Computed values

Formula	Symmetry	Case	Theory	Remark	Result	experiment
alpha-KLuW2O8	-	-	PBE	the highest polar mode's	TO phonon wavenumber at the Brillouin zone centre 891 cm⁻¹	-
1T-CrTe2	-	-	BLYP	-	ΔEf -0.18 eV atom⁻¹	-
rhombohedral perovskite PrAlO3	-	-	vdW-DF-cx	-	B0 199 GPa	-
Cr23C6	Fm-3m, No. 225	-	RPBE	-	spin moment per Cr atom 0.00 μ_B	-
B2 ScCu	-	-	vdW-DF3-opt2	-	unit-cell parameter a 3.227 Å	a = 3.257 Å (experimental lattice constant quoted from earlier work)
α-AgGaO2	-	-	RPBE	-	calculated Eg^dir 1.55 eV	AgGaO2 (β, Pna21): band gap 2.1 eV
CsCl-type CsI	Pm-3m	on the r2SCAN+rVV10 structure	evGW0	-	calculated Eg 6.59 eV	band gap 6.3 eV (B2 (CsCl-type))
LiBa4Ta3O12	P63mc	-	r2SCAN0	-	clamped-ion dielectric permittivity ε(∞) 3.95	-